DFT results

Crystal  Symmetry  Case  Method  Remark  Result  experiment
Co10In3Ga2Si  Pm  -  DFT-PBE  -  a 5.138 angstrom; b 4.096 angstrom; unit-cell edge length c 10.10 angstrom; conventional-cell β 103.1 degrees  -
NbW2ReS8  Pmm2  uniaxial strain ∥ [001]: +1.6%, transverse dimensions constant  GFN1-xTB (tight binding)  doubtful: it relaxed to a cell whose proportions differ from the given one's by over 8%  directionally averaged hole effective mass (harmonic mean) 0.650 mₑ; E_strain 2.129 meV/atom; uniaxial tensile stress (negative in compression) 2.528 GPa  -
NiAs-type MnSe  -  +2% (0001) biaxial strain  PBE0  -  theoretical band gap 2.67 eV  unstrained MnSe (NaCl type, Fm-3m): band gap = 2.5 eV
InAuSb2  P3m1  -  DFT-PBEsol  without LO-TO splitting  maximum zone-center phonon frequency (no LO-TO splitting) 172 cm⁻¹  -
elpasolite Cs2NaInCl6  -  -  GW (G0W0@PBE)  -  theoretical band gap 5.73 eV  optical gap = 4.9 eV (powder, UV-vis absorption)
In5AlP6  Cm  +3% uniaxial strain along [001]  DFT-PBEsol  -  directionally averaged hole effective mass (harmonic mean) 0.153 mₑ; E_strain 4.231 meV/atom; uniaxial tensile stress (negative in compression) 1.927 GPa  -
PtGe3Se3Te  P4/mmm  uniaxial strain ∥ [110]: +2%, transverse dimensions constant  DFT-r2SCAN  -  ⟨dNN⟩ 2.750 angstrom; shortest Pt–neighbor distance in the first coordination shell 2.750 angstrom; longest Pt–neighbour distance in the first coordination sphere 2.825 angstrom  -
orthorhombic SrH2  -  -3.6% (001) biaxial strain  DFT-PBE  -  longest H–neighbour distance in the first coordination sphere 3.030 angstrom; out-of-plane strain normal to (001) 2.250 %  -
YCl  -  sheet, +2.4% biaxial strain in its plane  PBEsol+SOC  -  theoretical band gap 0.00 eV  -
GeSe2  P-3m1  -  PBE+D3(BJ)  -  C13 24.59 GPa; C33 26.95 GPa; C44 10.38 GPa; ν (Hill average) 0.294  -
ordered Na0.5Li0.5CrF4  Immm  +1.6% (100) biaxial strain  DFT-PBEsol  -  maximum atom-resolved spin moment 2.324 Bohr magnetons; E_strain 1.762 meV/atom; average of the two in-plane principal stresses (tension taken as positive) 1.436 GPa  -
BiCl3  Pm-3m  +1% biaxial strain in the (001) plane  DFT-PBEsol  doubtful  minimum optical phonon frequency ω_min at the Γ point (imaginary modes negative) -69.19 cm⁻¹  -